Simulation summary

[r²SCAN] tungsten molybdenum telluride WMoTe4, 2D form, -1% uniaxial strain along the shortest lattice vector: computed electronic band gap = 0.00 eV
[PBE] cubic Fe-Co compound Fe3Co (Pm-3m), in the Fe3Pt lattice (remark: doubtful): avg. Fermi velocity v_F = 2.237 10⁵ m/s
[LDA] Hf3ZrO8 (P-4m2), -1.2% biaxial strain in the (001) plane: harmonic average of the effective mass of holes over crystal directions = 1.084 mₑ, strain energy = 6.194 meV atom⁻¹, average in-plane normal stress (+ tensile, − compressive) = -7.905 GPa
[r²SCAN] 2H-SiC (P63mc), -1% uniaxial strain along [0001] (remark: without LO-TO splitting): highest optical phonon frequency at Γ = 864 cm⁻¹; vs expt.: unstrained SiC (3C (zinc blende), F-43m): highest zone-centre phonon 797.5 cm⁻¹ (292 K, FTIR reflectance)
[PBEsol] B2 LaMg (Pm-3m) (remark: without LO-TO splitting): highest optical phonon frequency at Γ = 204 cm⁻¹
[PBE+D3(BJ)] Bi5SbS6 (P3m1): E_f = -0.36 eV atom⁻¹
[PBE] MoS2, sheet, +0.5% uniaxial strain in its plane, at right angles to a shortest lattice vector: strain energy = 0.230 meV atom⁻¹, 2D uniaxial stress σ (positive in tension) = 0.611 N/m
[PBEsol] HfTiSi4 (Amm2): V/N = 15.0 Å3/atom
[SevenNet-l3i5 (machine-learned potential)] IrNi3Si4 (Pm) (remark: without LO-TO splitting): highest optical phonon frequency at Γ = 380 cm⁻¹
[rev-vdW-DF2] Ti2SbP2 (P63/mmc): V/N = 19.6 Å3/atom
[LDA] orthorhombic InBPSb (Pmm2) (remark: without LO-TO splitting): highest optical phonon frequency at Γ = 788 cm⁻¹
[SevenNet-l3i5 (machine-learned potential)] monoclinic MgSe2O5 (magnesium diselenite) (C2/c): E_f = -1.31 eV atom⁻¹
[revPBE] rhombohedral bismuth (remark: doubtful): electronic DOS in a window of about ±0.4 eV centered on the Fermi energy = 0.169 states/eV per atom
[PBE] orthorhombic Ga3Al2P2As3 (Imm2): V/N = 22.5 Å3/atom
[PBE] zinc-blende AlAs (F-43m): V/N = 23.6 Å3/atom; vs expt.: volume 22.67 Å³/atom (diffraction)
[PBE] monoclinic palladium nickel platinum germanide Pd2NiPtGe4 (Pm), -0.8% (001) biaxial strain: computed electronic band gap = 0.00 eV